DFT results

Experimentally, AlBiO3 (perovskite, R3c) has a density of 8.201 g/cm³ (from unit-cell volume). We ran r²SCAN on cubic perovskite AlBiO$_3$ (No. 221) and found that its length of lattice vector a is 3.757 Å, its density is 8.890 g/cc, its average nearest-neighbor distance is 2.034 Å, its shortest center-to-vertex distance in the Al coordination polyhedron is 1.879 Å and its longest Al bond length in the first coordination shell is 1.879 Å.
Experiment gives Lu2Pd2Pb (P4/mbm) a volume of 21.07 Å³/atom (diffraction). We ran r²SCAN on Lu$_2$Pd$_2$Pb (No. 127) and found that its atomic volume is 21.4 Å3/atom.
When anti-Ruddlesden-Popper Sr4P2O (I4/mmm) (+4.5% biaxial strain in the (001) plane) is calculated with PBE, the hole effective mass (harmonic mean over directions) is 0.480 m_e and the half-trace of the in-plane stress tensor (compression negative) is 4.043 GPa.
We ran r²SCAN on BaCaNb2O6 (P4/mmm) (remark: doubtful) and found that its N(E) within ~0.2 eV of E$_F$ is 0.253 states/eV per atom.
We ran PBE on IrMn (No. 123) (remark: not the ground state) and found that its N(E) within ~0.2 eV of E$_F$ is 0.996 states/eV per atom, its ⟨v$_F$⟩ is 4.889 10⁵ m/s, its spin polarization near the Fermi level is 16.25 %, its Voigt–Reuss–Hill shear modulus is 185.5 GPa, its aggregate Young's modulus Y (VRH) is 454.0 GPa and its elastic constant C$_{11}$ is 586.0 GPa.
Measurements on GeTe (Fm-3m) at ambient pressure find a volume of 27.27 Å³/atom (diffraction). When alpha-GeTe (R3m) (at 1.5 GPa) is calculated with LDA, the atomic volume is 25.7 Å3/atom.
When TaNb$_2$SbO$_{10}$ (No. 6) is calculated with optB86b-vdW, the hole effective mass (harmonic mean over directions) is 1.764 m_e.
When InCu$_3$O$_2$ (No. 3) is calculated with WC, the calculated E$_g$ is 0.00 eV.
When Mo$_2$CoNi$_2$ (No. 107) is calculated with PW91, the magnetic moment is 0.34 μB per atom.
When scandium orthoaluminate (ScAlO$_3$) (No. 148) is calculated with SevenNet-0 (machine-learned potential) (remark: without LO-TO splitting), the highest-frequency Γ mode without LO–TO splitting is 673 1/cm.
We ran SevenNet-0 (machine-learned potential) on CoPtGeSi (No. 31) and found that its lowest zone-center optical phonon frequency (negative if imaginary) is 55.88 1/cm.
When V$_2$FeAu (No. 123) is calculated with PBEsol, the E$_{form}$ is 0.02 eV/atom.
We ran MACE-MPA-0 (machine-learned potential) on niobium(IV) oxide (NbO$_2$) (No. 61) ((001) plane strained biaxially by +2%) and found that its strain-induced change in total energy is 8.581 meV/atom and its half-trace of the in-plane stress tensor (compression negative) is 6.145 GPa.
When Mo4MnFeB4 (P4/m) is calculated with PBEsol, the atomic volume is 10.3 Å3/atom.
When Ti5Ge3 (P63/mcm) (-1.5% uniaxial strain along [0001]) is calculated with PBEsol, the N(E) within ~0.4 eV of E$_F$ is 0.700 states/eV per atom, the strain-induced change in total energy is 2.868 meV/atom and the tension-positive uniaxial stress is -4.086 GPa.
We ran SevenNet-l3i5 (machine-learned potential) on TiTaW (No. 74) (uniaxial [001] strain of -3.6%) and found that its strain-induced change in total energy is 9.689 meV/atom and its tension-positive uniaxial stress is -5.145 GPa.